First-principles data

crystal & space group & system & theory & result & experimental value \\
\hline
CaAl2Si2-type BaMg2As2 & P-3m1 & - & GGA-PBEsol & D$_{calc}$ 4.202 g/cm³; avg. NN distance r$_{NN}$ 2.826 Å; lattice parameter along the a axis 4.469 Å; c lattice constant 7.670 Å; mean Ba-site bond distance (CN = 6) 3.312 Å & - \\
tetragonal SiSe$_{2}$ & I$\bar{4}$2d & - & GGA-PBEsol & D$_{calc}$ 4.053 g/cm³; avg. NN distance r$_{NN}$ 2.292 Å; lattice parameter along the a axis 5.800 Å; c lattice constant 9.061 Å; mean Se-site bond distance (CN = 2) 2.292 Å & SiSe2 (phase not stated): density 3.665 g/cm³ \\
AuCu3-type ScIn$_{3}$ & Pm$\bar{3}$m & - & GGA-PBEsol & D$_{calc}$ 7.308 g/cm³; avg. NN distance r$_{NN}$ 3.151 Å; lattice parameter along the a axis 4.456 Å; mean Sc-site bond distance (CN = 12) 3.151 Å & a = 4.477 Å (Cu3Au type) \\
tetragonal Ti$_{3}$Ru$_{2}$Al & P4/mmm & - & GGA-PBEsol & D$_{calc}$ 7.047 g/cm³; avg. NN distance r$_{NN}$ 2.640 Å; lattice parameter along the a axis 3.073 Å; c lattice constant 9.301 Å; mean Ti-site bond distance (CN = 12) 2.793 Å & - \\
rhombohedral CdZnSeTe & R3m & - & GGA-PBEsol & D$_{calc}$ 5.680 g/cm³; avg. NN distance r$_{NN}$ 2.587 Å; lattice parameter along the a axis 4.273 Å; c lattice constant 21.31 Å; mean Cd-site bond distance (CN = 4) 2.713 Å & - \\
orthorhombic HInO$_{2}$ & Pmn2$_{1}$ & - & GGA-PBEsol & D$_{calc}$ 6.181 g/cm³; avg. NN distance r$_{NN}$ 1.433 Å; lattice parameter along the a axis 3.293 Å; b 4.555 Å; c lattice constant 5.295 Å; mean In-site bond distance (CN = 6) 2.190 Å & density 6.25 g/cm³ (X-ray density), a = 3.27, b = 4.56, c = 5.26 Å (diffraction, on the paper's own axes) \\
rhombohedral YTlSe$_{2}$ & R$\bar{3}$m & - & r²SCAN & D$_{calc}$ 6.428 g/cm³; avg. NN distance r$_{NN}$ 2.991 Å; lattice parameter along the a axis 4.170 Å; c lattice constant 23.23 Å; mean Y-site bond distance (CN = 6) 2.880 Å & a = 4.2, c = 23.26 Å (α-NaFeO2 type); YTlSe2 (monoclinic): density 6.34 g/cm³ (X-ray) \\
tetragonal Li$_{2}$CaSiO$_{4}$ & I$\bar{4}$2m & - & GGA-PBEsol & D$_{calc}$ 2.972 g/cm³; avg. NN distance r$_{NN}$ 1.817 Å; lattice parameter along the a axis 5.033 Å; c lattice constant 6.441 Å; mean Si-site bond distance (CN = 4) 1.650 Å & a = 5.047, c = 6.486 Å (diffraction) \\
α2-Ti$_{3}$Al & - & - & r²SCAN & D$_{calc}$ 4.277 g/cm³; avg. NN distance r$_{NN}$ 2.817 Å; lattice parameter along the a axis 5.747 Å; c lattice constant 4.631 Å; mean Al-site bond distance (CN = 12) 2.851 Å & density 4.2 g/cm³, a = 5.78, c = 4.647 Å (α2 (D0_19)) \\
tetragonal Al$_{2}$BAs$_{3}$ & I$\bar{4}$m2 & - & GGA-PBEsol & D$_{calc}$ 4.083 g/cm³; avg. NN distance r$_{NN}$ 2.301 Å; lattice parameter along the a axis 3.764 Å; c lattice constant 16.62 Å; mean As-site bond distance (CN = 4) 2.342 Å & - \\
MAX-phase Ti$_{2}$CGe & - & - & GGA-PBEsol & D$_{calc}$ 5.761 g/cm³; avg. NN distance r$_{NN}$ 2.258 Å; lattice parameter along the a axis 3.055 Å; c lattice constant 12.86 Å; mean Ge-site bond distance (CN = 6) 2.717 Å & density 5.68 g/cm³ (theoretical density from lattice parameters), a = 3.07, c = 12.93 Å (MAX phase) \\
tetragonal NiPtAl & I4mm & - & GGA-PBEsol & D$_{calc}$ 12.14 g/cm³; avg. NN distance r$_{NN}$ 2.474 Å; lattice parameter along the a axis 2.865 Å; c lattice constant 9.355 Å; mean Pt-site bond distance (CN = 14) 2.750 Å & - \\
fluorite-type SnO$_{2}$ & - & - & GGA-PBEsol & D$_{calc}$ 7.593 g/cm³; avg. NN distance r$_{NN}$ 2.204 Å; lattice parameter along the a axis 5.090 Å; shortest distance between tin and a neighbouring atom 2.204 Å & SnO2 (phase not stated): density 6950 kg/m³ (tetragonal) \\
rhombohedral CdCSe$_{3}$ & R$\bar{3}$c & - & GGA-PBEsol & D$_{calc}$ 5.247 g/cm³; avg. NN distance r$_{NN}$ 2.040 Å; lattice parameter along the a axis 6.319 Å; c lattice constant 19.85 Å; mean first-shell distance ⟨R⟩ for the Se site 1.853 Å & - \\
rhombohedral TaHfC$_{2}$ & R$\bar{3}$m & - & GGA-PBEsol & D$_{calc}$ 13.82 g/cm³; avg. NN distance r$_{NN}$ 2.245 Å; lattice parameter along the a axis 3.190 Å; c lattice constant 15.69 Å; mean Hf-site bond distance (CN = 6) 2.286 Å & Ta0.5Hf0.5C (alloy, rock salt, Fm-3m): density 13.6 g/cm³ (X-ray diffraction) \\
TaMo & Pm-3m & - & GGA-PBEsol & D$_{calc}$ 14.09 g/cm³; avg. NN distance r$_{NN}$ 2.768 Å; lattice parameter along the a axis 3.196 Å; mean Ta-site bond distance (CN = 8) 2.768 Å & - \\
tetragonal TiTaWAl$_{5}$ & P4/mmm & - & r²SCAN & D$_{calc}$ 7.216 g/cm³; avg. NN distance r$_{NN}$ 2.767 Å; lattice parameter along the a axis 3.914 Å; c lattice constant 8.227 Å; mean W-site bond distance (CN = 12) 2.813 Å & - \\
tetragonal WMoC & I4$_{1}$md & - & GGA-PBEsol & D$_{calc}$ 13.32 g/cm³; avg. NN distance r$_{NN}$ 2.064 Å; lattice parameter along the a axis 4.271 Å; c lattice constant 7.981 Å; mean W-site bond distance (CN = 3) 2.114 Å & - \\
Pt & Fm-3m & - & GGA-PBEsol & D$_{calc}$ 21.58 g/cm³; avg. NN distance r$_{NN}$ 2.769 Å; lattice parameter along the a axis 3.916 Å; mean Pt-site bond distance (CN = 12) 2.769 Å & density 21.45 g/cm³ (pure), a = 3.924 Å (fcc) \\
orthorhombic WMoIrPt & Pmm2 & - & GGA-PBEsol & D$_{calc}$ 18.75 g/cm³; avg. NN distance r$_{NN}$ 2.722 Å; lattice parameter along the a axis 2.738 Å; b 4.434 Å; c lattice constant 4.865 Å; mean Pt-site bond distance (CN = 12) 2.755 Å & - \\
periclase (MgO) & - & -1.6% [001] uniaxial strain & GGA-PBEsol & D$_{calc}$ 3.619 g/cm³; avg. NN distance r$_{NN}$ 2.071 Å; shortest bond length from O to its first coordination sphere 2.071 Å; largest O–ligand distance in the first coordination shell 2.113 Å; mean transverse normal strain 0.389 % & unstrained MgO (magnesia, Fm-3m): density 3.58 g/cm³ \\
NbTa2C3 & I4/mmm & - & GGA-PBEsol & D$_{calc}$ 12.38 g/cm³; avg. NN distance r$_{NN}$ 2.205 Å; lattice parameter along the a axis 3.141 Å; c lattice constant 13.34 Å; mean Nb-site bond distance (CN = 6) 2.229 Å & - \\
orthorhombic ZrCo$_{2}$Si$_{2}$ & Fmmm & - & GGA-PBEsol & D$_{calc}$ 6.698 g/cm³; avg. NN distance r$_{NN}$ 2.350 Å; average distance d$_{avg}$ from Zr to the 16 nearest atoms 2.949 Å & - \\
β-CoAl & - & - & GGA-PBEsol & D$_{calc}$ 6.344 g/cm³; avg. NN distance r$_{NN}$ 2.444 Å; lattice parameter along the a axis 2.823 Å; mean Al-site bond distance (CN = 8) 2.444 Å & density 6.07 g/cm³ (pycnometric), a = 2.85 Å (CsCl type) \\
HfVB2 & P4/mmm & - & GGA-PBEsol & D$_{calc}$ 8.956 g/cm³; avg. NN distance r$_{NN}$ 2.258 Å; lattice parameter along the a axis 3.210 Å; c lattice constant 4.516 Å; mean B-site bond distance (CN = 6) 2.266 Å & - \\
zinc-blende ZnSe & F$\bar{4}$3m & - & GGA-PBEsol & D$_{calc}$ 5.373 g/cm³; avg. NN distance r$_{NN}$ 2.438 Å; lattice parameter along the a axis 5.630 Å; mean Zn-site bond distance (CN = 4) 2.438 Å & density 5.26 g/cm³ (cubic), a = 5.671 Å (cubic) \\
face-centered tetragonal In & - & under 2 GPa & GGA-PBEsol & D$_{calc}$ 7.762 g/cm³; dilatation ΔV/V -3.930 % & In (tetragonal, I4/mmm) at ambient pressure: density 7.29 g/cm³ (calculated from X-ray cell) \\
body-centered cubic Ta & - & - & GGA-PBEsol & D$_{calc}$ 17.01 g/cm³; avg. NN distance r$_{NN}$ 2.842 Å; lattice parameter along the a axis 3.281 Å; mean Ta-site bond distance (CN = 8) 2.842 Å & density 16.6 g/cm³ (cubic), a = 3.296 Å (bcc, 293 K) \\
hexagonal TaMo$_{3}$N$_{4}$ & P$\bar{6}$m2 & - & GGA-PBEsol & D$_{calc}$ 10.87 g/cm³; avg. NN distance r$_{NN}$ 2.162 Å; lattice parameter along the a axis 2.857 Å; c lattice constant 11.34 Å; mean Ta-site bond distance (CN = 6) 2.173 Å & - \\
trigonal HgZnS$_{2}$ & P3m1 & - & GGA-PBEsol & D$_{calc}$ 6.171 g/cm³; avg. NN distance r$_{NN}$ 2.378 Å; lattice parameter along the a axis 3.948 Å; c lattice constant 6.579 Å; mean Hg-site bond distance (CN = 4) 2.515 Å & - \\
A15 V$_{3}$Pt & - & - & GGA-PBEsol & D$_{calc}$ 10.75 g/cm³; avg. NN distance r$_{NN}$ 2.447 Å; lattice parameter along the a axis 4.754 Å; mean Pt-site bond distance (CN = 12) 2.658 Å & a = 4.808 Å (cubic) \\
cubic LiCu$_{2}$Zn & Fm$\bar{3}$m & - & GGA-PBEsol & D$_{calc}$ 6.871 g/cm³; avg. NN distance r$_{NN}$ 2.501 Å; lattice parameter along the a axis 5.777 Å; mean Zn-site bond distance (CN = 8) 2.501 Å & - \\